With DFT (LDA), we obtain for BaPbHf2O6 (P4/mmm) (+6.75% shear strain between [110] and [001]) (remark: doubtful) a hole conductivity effective mass (directional harmonic mean) of 1.443 m₀.
Calculations on Pb3Ge2Si (P3m1) with PET-OMat-S (machine-learned potential) yield an atomic volume of 32.6 Å³ per atom.
With WC, we obtain for niobium arsenide (NbAs) (Fm-3m) a density of electronic states g(E) within roughly 0.2 eV on either side of the Fermi level of 0.881 states/eV per atom, an average band velocity magnitude at EF of 5.360 10⁵ m/s and a ΔE (vs. I41md phase) of 457.6 meV per atom.
With DFT-PBEsol, we obtain for Hf2MnCo (I4mm) a density ρ of 13.08 g/cm^3, a ⟨dNN⟩ of 2.677 Å, a cell length a of 6.218 Å and a lattice parameter c of 12.37 Å.
Calculations on GaAl2BN4 (P3m1) with GW (G₀W₀@PBE) yield a calculated bandgap energy of 4.71 eV.
With DFT-PBEsol, we obtain for AgCuCl2 (R3m) an atomic volume of 21.7 Å³ per atom.
Calculations on Li4C2PN3 (Amm2) with DFT-PBEsol yield an atomic volume of 14.4 Å³ per atom.
With DFT-PBE, we obtain for high-temperature tetragonal lanthanum cuprate (+2% biaxial strain in the (001) plane) an elastic strain energy of 7.132 meV per atom and an average in-plane stress (tensile positive) of 4.189 GPa.
Calculations on Ge2As2Te5 (P-3m1) (+1.5% biaxial strain in the (0001) plane) with HSE06@PBE (remark: doubtful: the step to a band edge, which was taken from another method's bands, may not hold here) yield a calculated minimum vertical band gap of 0.567 eV.
With DFT-PBE, we obtain for GeSiO4 (F-43m) a density ρ of 2.325 g/cm^3 and a ⟨dNN⟩ of 1.645 Å.
With DFT (r2SCAN), we obtain for a two-dimensional (2D) nanosheet of HfSeTe an ionization energy of 4.99 eV.
With DFT (LDA), we obtain for defect chalcopyrite mercury gallium selenide a ΔHf of -0.50 eV/atom.
With DFT (r2SCAN), we obtain for Hf2TiVO8 (Cm) (-1% biaxial strain in the (100) plane) a total magnetic moment per atom of 0.08 μB per atom.
With PBE+D3(BJ), we obtain for a two-dimensional (2D) nanosheet of Al2SeS an electron affinity of 3.95 eV.
Calculations on Ag2Li3F5 (I4/mmm) (at 4.5 GPa) with DFT-PBEsol yield a cell length a of 2.877 Å, a lattice parameter c of 23.70 Å, a density ρ of 5.611 g/cm^3, a ⟨dNN⟩ of 2.006 Å, a shortest Ag nearest-neighbour distance of 2.312 Å and a longest Ag bond length in the first coordination shell of 2.312 Å.
Calculations on Ge2BiSbTe5 (R3m) (+1.6% biaxial strain in the (0001) plane, other dimensions held) with rev-vdW-DF2 yield an elastic strain energy of 3.733 meV per atom and an average in-plane stress (tensile positive) of 1.323 GPa.
With PBE+D3(BJ), we obtain for W2SSe3 (P-3m1) (P-3m1 order with 20% unlike pairs) a cell length a of 3.247 Å, a lattice parameter c of 25.26 Å, a density ρ of 9.165 g/cm^3 and a ⟨dNN⟩ of 2.495 Å.
Calculations on LiAc4HgGe2 (R-3m) (+3% uniaxial strain along [0001], other dimensions held) with DFT-PBEsol yield a density of electronic states g(E) within roughly 0.2 eV on either side of the Fermi level of 0.942 states/eV per atom, an elastic strain energy of 5.670 meV per atom and a uniaxial stress σ (positive in tension) of 1.960 GPa.
With DFT-PBE, we obtain for a two-dimensional (2D) nanosheet of Sn2ZnO3 (+2% biaxial strain in its plane) an electron affinity of 2.87 eV.
With r2SCAN+D4, we obtain for antimony(III) telluride (Sb2Te3) (R-3m) (-1% biaxial strain in the (0001) plane) an atomic volume of 32.7 Å³ per atom. In the lab, unstrained Sb2Te3 (R-3m) shows a volume of 31.97 Å³/atom (302 K, diffraction).
With DFT (r2SCAN), we obtain for CsFeMo2O8 (P-3m1) an atomic volume of 18.9 Å³ per atom.
Calculations on Zr2TiS3Se3 (P3m1) with MACE-MPA-0+D3(BJ) (machine-learned potential) yield a K0 of 41 GPa.
With PET-OMat-S (machine-learned potential), we obtain for Ni6GaBi (Pmm2) a K0 of 157 GPa.
With SevenNet-l3i5 (machine-learned potential), we obtain for Sr2HfNbO6 (P4/mmm) a minimum optical phonon frequency ω_min at the Γ point (imaginary modes negative) of -121.5 cm^-1.